{"compound": "Cu2GeTe2S (100) surface", "space_group": "Cmc21", "method": "r²SCAN+rVV10", "γ_surf [J m⁻²]": 0.32}
{"compound": "Co8RuGe8Te7", "space_group": "P1", "method": "DFT-HSE06", "calculated direct band gap [eV]": 0.60}
{"compound": "Y5AsSe4", "space_group": "Immm", "method": "DFT-r2SCAN", "mean atomic volume [Å³/atom]": 24.0}
{"compound": "Ti4OsBi2", "space_group": "I4/mcm", "method": "DFT-PBEsol", "formation energy [eV/atom]": -0.32}
{"compound": "Ba4Au7SbF32", "space_group": "P1", "method": "DFT-r2SCAN", "net magnetic moment μ [μB/atom]": 0.00}
{"compound": "IrAsSe (100) surface", "space_group": "P213", "method": "DFT-r2SCAN", "γ_surf [J m⁻²]": 1.35}
{"compound": "NbSe2Br2", "space_group": "P-1", "experiment": "volume = 26.08 Å³/atom (diffraction)", "method": "r²SCAN+rVV10", "mean atomic volume [Å³/atom]": 26.2}
{"compound": "CuScSnS3", "space_group": "Cmc21", "method": "r²SCAN+rVV10", "net magnetic moment μ [μB/atom]": 0.00}
{"compound": "monoclinic HfO2", "space_group": "P21/c", "method": "DFT-r2SCAN", "STH level depth [eV]": 1.36, "E_ST (hole) [eV]": 0.41, "depth of the self-trapped hole level on O [eV]": 1.36}
{"compound": "Li2CaAu3 (11-21) surface", "space_group": "P63/mmc", "method": "DFT-r2SCAN", "γ_surf [J m⁻²]": 0.80}
{"compound": "TaCuGa2", "space_group": "P4/mmm", "method": "revTPSS", "net magnetic moment μ [μB/atom]": 0.00}
{"compound": "Mg7In2 (11-3) surface", "space_group": "C2/m", "system": "slab: large", "method": "BEEF-vdW, on RPBE's structures", "adsorption energy ΔE_Cl calculated with the BEEF-vdW functional [eV]": -2.04, "E_ads of OH (BEEF-vdW) [eV]": -1.89, "difference in adsorption energies (Cl minus OH) at the BEEF-vdW level [eV]": -0.16}
{"compound": "Cu7Zn4Ge", "space_group": "Cmmm", "method": "r²SCAN+rVV10", "formation energy [eV/atom]": -0.05}
{"compound": "Ca3Al2P4", "space_group": "C2/c", "experiment": "density = 2.474 g/cm³ (monoclinic, 200 K, calculated from X-ray cell)", "method": "DFT-r2SCAN", "volumetric mass density [g/cm^3]": 2.47, "energy relative to competing phases [meV atom⁻¹]": -35, "cohesive energy per atom [eV/atom]": 4.19}
{"compound": "MoCr7", "space_group": "R-3m", "system": "(21-31) surface", "method": "DFT-r2SCAN", "γ_surf [J m⁻²]": 2.76}
{"compound": "PdIn2 (331) surface", "space_group": "Fm-3m", "method": "r²SCAN+rVV10", "work function Φ [eV]": 4.33}